Computed values

formula  space group  system  theory  remark  ΔEf [eV per atom]  lab value
BaMgO2  P4/nmm  -  r2SCAN+rVV10  -  -2.90  -
titanium orthosilicate  F-43m  -  DFT-LDA  -  -3.10  -
Mn5Fe  Cmmm  -  OFR2  doubtful  0.00  -
Hf3Si4C7  R3m  -  r²SCAN  -  -0.20  -
BaSrSi8O18  P312  -  r²SCAN  -  -3.09  -
Ba3SrTaNbSe9  P3m1  -  SCAN  doubtful: it includes the strain energy of another functional's geometry  -1.51  -
ordered Sn0.6Si0.2Ge0.2  R3m  -  PET-OMAD-S (machine-learned potential)  -  0.08  -
SrMn2Sb2  P-3m1  -  DFT-LDA  not the ground state; doubtful  -0.03  -
LaWF6  Fm-3m  -  r²SCAN  -  -3.01  -
Ag2In2Zr2Te3Se3  Pm  -  GGA-PBEsol  -  -0.60  -
potassium tantalate  Pm-3m  started as P4mm  RPA@r2SCAN  doubtful: it includes the strain energy of another functional's geometry  -2.88  formation enthalpy = -2.919 eV/atom (perovskite, powder, calorimetry)
Ga4NPAs2  P-4m2  -  r²SCAN  -  -0.31  -